DFT results

Crystal	Symmetry	Case	Method	Remark	Result	observed
GaAlAsSb	Pmm2	-	GAM	-	theoretical smallest direct gap 0.172 eV	-
SbB3As4	P-4m2	-	LDA	-	volume 16.7 Å³ per atom	-
ordered Ba0.5Sr0.5Te	R-3m	+3% uniaxial strain along [11-20]	optB86b-vdW	-	volume 40.1 Å³ per atom	-
AgAlTe2	I-42d	at 4 GPa	PET-MAD-S 1.6+D3(BJ) (machine-learned potential)	-	mean lattice thermal conductivity at 300 K 0.772 W/(m K); lattice thermal conductivity across the c axis at 300 K 0.811 W/(m K); lattice thermal conductivity along the c axis at 300 K 0.695 W/(m K); mean lattice thermal conductivity at 300 K with a single isotope of each element 0.775 W/(m K)	-
lead zinc selenide (Pb5ZnSe6)	C2/m	-	LDA	-	theoretical band gap 0.59 eV	-
dolomite CaMgC2O6	R-3	+1% uniaxial strain along [0001]	PBEsol	without LO-TO splitting	top optical phonon 1440 cm⁻¹	unstrained CaMgC2O6 (R-3): highest zone-centre phonon = 1441 cm⁻¹ (295 K, Raman)
zirconium manganese boride (Zr2MnB4)	Immm	-	PBEsol	-	bulk modulus 190 GPa	-
hafnium tantalum titanium nitride (HfTaTi2N4)	Cmmm	on the lattice of HfZrTi2N4	r2SCAN	-	density of states within about 0.2 eV of the Fermi level 0.442 states/eV per atom	-
ordered GaTe0.5Se0.5	R-3m	+4.5% shear strain between [11-20] and [1-100]	r2SCAN	-	density of states within about 0.2 eV of the Fermi level 0.401 states/eV per atom; mean Fermi velocity 9.266 10⁵ m/s; energy relative to the unstrained cell 4.002 meV/atom; shear stress 1.120 GPa	-
yttrium nickel mercury germanide (YNiHgGe2)	I-4m2	-	SevenNet-l3i5 (machine-learned potential)	-	energy of formation -0.29 eV per atom	-
ordered PdIn0.5Al0.5	P4/mmm	-	HSE06	-	volume 15.9 Å³ per atom	-
Hf2TaVS4Se4	C2/m	-	r2SCAN+rVV10	-	volume 22.3 Å³ per atom	-